{"compound": "triclinic PtSb2S4", "space_group": "P-1, triclinic", "method": "r²SCAN+rVV10", "calculated smallest valence-to-conduction band separation at the same k-point [eV]": 1.36}
{"compound": "tetragonal Ti2GaGe2", "space_group": "P4/mbm, tetragonal", "method": "r²SCAN", "cell volume per atom [Å^3/atom]": 16.1}
{"compound": "tetragonal FeCoAl3", "space_group": "P4/mmm, tetragonal", "method": "r²SCAN", "ρ_calc [g cm⁻³]": 5.36, "energy relative to the most stable decomposition products [meV/atom]": 37, "cohesive energy per atom [eV per atom]": 4.36, "density of states at the Fermi level [per eV per atom]": 0.29}
{"compound": "fcc Mg", "system": "no spin", "method": "r²SCAN", "calculated band gap [eV]": 0.00, "experiment": "Mg (P63/mmc): band gap = 0 eV (a metal, no gap)"}
{"compound": "rhombohedral Fe3InRh2O9", "space_group": "R-3c, rhombohedral", "method": "r²SCAN+U", "bulk modulus K [GPa]": 205}
{"compound": "orthorhombic CoSi2P3", "space_group": "Imm2, orthorhombic", "system": "double counting: fixed, bands: pbesol, kelvin: 600", "method": "PBEsol+DMFT at 600 K with a fixed double counting", "magnetic-ion share of the DMFT DOS at the gap edge where that share is smaller (0 if gapless or if a wide band sets the gap) [%]": 0.00}
{"compound": "rhombohedral MnFe2IrO6", "space_group": "R3, rhombohedral", "method": "r²SCAN+U", "ρ_calc [g cm⁻³]": 7.18, "energy relative to the most stable decomposition products [meV/atom]": 91, "density of states at the Fermi level [per eV per atom]": 0.30}
{"compound": "ZnScNb2N5", "space_group": "R3m", "method": "r²SCAN", "cell volume per atom [Å^3/atom]": 11.0}